Computed values

* Al₃O₄F in Cc: DFT-r2SCAN atomic volume 8.9 Å³ per atom
* lead platinum iodide Pb₂PtI₆ in P2₁/c: r2SCAN+rVV10 atomic volume 36.0 Å³ per atom
* sodium iron oxide NaFeO₃ in Pm-3m: r2SCAN+U atomic volume 10.4 Å³ per atom
* Ti2NbSbTe5 in Cm: r2SCAN+D4 atomic volume 26.8 Å³ per atom
* LaSn in Pm-3m: DFT-PBE atomic volume 31.3 Å³ per atom
* intermetallic Hf₂ReIr in Fm-3m: DFT-r2SCAN atomic volume 17.3 Å³ per atom
* lithium beryllium nitride LiBeN in P2₁/c: DFT-r2SCAN atomic volume 8.2 Å³ per atom; vs lab value: volume = 8.58 Å³/atom (diffraction)
* Ca(OH)Br·H₂O in Pmm2: r2SCAN+D3 atomic volume 13.2 Å³ per atom